Calculated properties

crystal	space group	system	experiment	theory	result
ordered Sn0.75Ge0.25O2	P-4m2, no. 115	under biaxial strain of +1% in the (110) plane	-	r2SCAN	unit cell dimension a 3.930 Å; c 10.05 Å; crystal density 5.960 g/cc; mean distance to the closest neighbouring atom 1.983 Å; min. Sn–1NN distance 2.035 Å; longest Sn–X distance (X = first-shell neighbor) 2.110 Å
Fe2InB2 (iron indium boride)	Cmmm, no. 65	-	-	r2SCAN	unit cell dimension a 2.939 Å; b 12.27 Å; c 2.885 Å; crystal density 7.920 g/cc; mean distance to the closest neighbouring atom 2.066 Å
MgAg2TiS4 (magnesium silver titanium sulfide)	I-4, no. 82	-	-	r2SCAN	unit cell dimension a 5.747 Å; c 11.00 Å; crystal density 3.805 g/cc; mean distance to the closest neighbouring atom 2.368 Å
Ta-Mo compound TaMo4	I4/m, no. 87	under biaxial strain of +1.2% in the (001) plane	-	r2SCAN	unit cell dimension a 7.191 Å; c 3.153 Å; crystal density 11.50 g/cc; mean distance to the closest neighbouring atom 2.754 Å; min. Mo–1NN distance 2.745 Å; longest Mo–X distance (X = first-shell neighbor) 2.790 Å
Y2C3N6	C2/m, no. 12	-	-	r2SCAN	unit cell dimension a 14.29 Å; b 3.775 Å; c 5.224 Å; crystal density 3.529 g/cc; mean distance to the closest neighbouring atom 1.426 Å; conventional-cell β 95.91 °
Ba4RhAsBrCl	P2/m, no. 10	-1% uniaxial deformation along [010]	-	r2SCAN	unit cell dimension a 8.028 Å; b 4.591 Å; c 8.219 Å; crystal density 4.880 g/cc; mean distance to the closest neighbouring atom 3.187 Å; min. Rh–1NN distance 3.061 Å
ordered Al2Se1.5S1.5	Cm, no. 8	+1% uniaxial deformation along [001]	-	r2SCAN+D3(BJ)	unit cell dimension a 19.34 Å; b 3.644 Å; c 6.368 Å; crystal density 3.446 g/cc; mean distance to the closest neighbouring atom 2.323 Å; min. S–1NN distance 2.200 Å
Zr-Pd-Au compound ZrPd3Au2	Cmmm, no. 65	-	-	r2SCAN	unit cell dimension a 4.085 Å; b 12.38 Å; c 3.925 Å; crystal density 13.46 g/cc; mean distance to the closest neighbouring atom 2.821 Å; min. Pd–1NN distance 2.818 Å
monoclinic Ba2BiTaO6	-	under biaxial strain of +3% in the (100) plane	-	r2SCAN	unit cell dimension a 10.48 Å; b 6.227 Å; c 6.293 Å; crystal density 7.686 g/cc; mean distance to the closest neighbouring atom 2.185 Å; min. Bi–1NN distance 2.299 Å
PdCuZn2	P4/mmm	-	-	r2SCAN	unit cell dimension a 3.923 Å; c 3.455 Å; crystal density 9.393 g/cc; mean distance to the closest neighbouring atom 2.614 Å
wurtzite magnesium selenide	-	-	a = 4.145, c = 6.723 Å (hexagonal); MgSe (rock salt, Fm-3m): density 4.21 g/cm³	r2SCAN	unit cell dimension a 4.222 Å; c 6.813 Å; crystal density 3.261 g/cc; mean distance to the closest neighbouring atom 2.574 Å; min. Se–1NN distance 2.574 Å; longest Se–X distance (X = first-shell neighbor) 2.581 Å
Pb2SnSSe2	Fmm2	-	-	r2SCAN	unit cell dimension a 6.071 Å; b 6.072 Å; c 18.14 Å; crystal density 7.182 g/cc; mean distance to the closest neighbouring atom 2.970 Å; mean interatomic distance between lead and its 6 nearest neighbouring atoms 3.044 Å
ScHfN (scandium hafnium nitride)	P-6m2, no. 187	-	-	r2SCAN	unit cell dimension a 3.163 Å; c 10.70 Å; crystal density 8.509 g/cc; mean distance to the closest neighbouring atom 2.364 Å
tetradymite-type Bi2Te2Se	-	+1.5% uniaxial deformation along [1-100]	unstrained Bi2Te2Se (R-3m): a = 4.281, c = 29.922 Å (powder X-ray diffraction); unstrained Bi2Te2Se (kawazulite, R-3m): density 7.5 g/cm³	r2SCAN+D3(BJ)	unit cell dimension a 4.347 Å; c 30.63 Å; crystal density 7.543 g/cc; mean distance to the closest neighbouring atom 3.054 Å; min. Te–1NN distance 3.043 Å; longest Te–X distance (X = first-shell neighbor) 3.051 Å
Ca2SnTe3 (calcium tin telluride)	Immm, no. 71	-2% uniaxial deformation along [010]	-	r2SCAN	unit cell dimension a 4.529 Å; b 6.257 Å; c 13.64 Å; crystal density 4.995 g/cc; mean distance to the closest neighbouring atom 3.129 Å; min. Sn–1NN distance 3.129 Å
Cd2Zn3O5	Cm	-2.4% uniaxial strain along [100]	-	HSE06	unit cell dimension a 10.97 Å; b 3.352 Å; c 8.267 Å; crystal density 6.222 g/cc; mean distance to the closest neighbouring atom 2.009 Å; min. Zn–1NN distance 1.957 Å